Pb5SiC2 (space group P3m1), +0.75% biaxial strain in the (0001) plane by DFT-PBEsol => length of lattice vector a 3.352 angstrom, unit-cell parameter c 18.80 angstrom, crystal density 9.874 g/cm^3, average nearest-neighbor distance ⟨d_NN⟩ 2.494 angstrom, shortest bond length from C to its first coordination sphere 1.439 angstrom, d_max from C to its first coordination shell 1.439 angstrom
1T-platinum(IV) selenide (space group P-3m1, no. 164), -0.75% (0001) biaxial strain by PBE+D3(BJ) => lowest ω_opt(Γ) (< 0 if imaginary) 162.4 cm⁻¹
orthorhombic WVN2 (space group Pmm2, no. 25) by DFT (LDA) => mean atomic volume 9 Å^3/atom
rhombohedral Sb2MnFeO6 (space group R3, no. 146) by revPBE => DOS near E_F (about ±0.2 eV) 0.326 states/eV per atom, spin polarization near E_F -100 %, maximum atom-resolved spin moment 3.589 μ_B
hexagonal MoWS2Se2 (space group P-6m2, no. 187), +1% (0001) biaxial strain, out-of-plane dimension fixed by r2SCAN+D3(BJ)-ATM => calculated minimum vertical band gap 1.020 eV; vs experimental value: MoWS2Se2 (alloy, P63/mmc): optical gap = 1.74 eV (nanostructure, UV-Vis absorbance)
trigonal TaHfS3Se (space group P3m1, no. 156), uniaxially strained by -0.75% along [1-100] by PBE+D3(BJ) => DOS near E_F (about ±0.2 eV) 0.362 states/eV per atom, ΔE vs. the undeformed cell 0.480 meV atom⁻¹, uniaxial tensile stress (negative in compression) -1.029 GPa
trigonal Mn2NCl (space group P3m1, no. 156), spins antiparallel between neighbouring (11-20) planes by HSE03 => net magnetization 0.0 Bohr magnetons per atom
trigonal HfSiC2 (space group P3m1, no. 156), P3m1 ordering, 25% unlike pairs by MACE-MPA-0 (machine-learned potential) => mean atomic volume 13 Å^3/atom
cubic lanthanum aluminium oxide (space group Pm-3m, no. 221), uniaxially strained by -3% along [110] by DFT-PBE (remark: doubtful) => hole conductivity effective mass (directional harmonic mean) 0.928 m_e
tetragonal SnHf3O8 (space group P-4m2, no. 115) by GW (G0W0 from PBE) => calculated VBM–CBM gap 4.0 eV
orthorhombic NbTa3S10 (space group Pmm2, no. 25) by DFT-PBEsol => DOS near E_F (about ±0.4 eV) 0.365 states/eV per atom
orthorhombic CdAg2 (space group Immm, no. 71) by PET-OMat-S (machine-learned potential) => mean atomic volume 19 Å^3/atom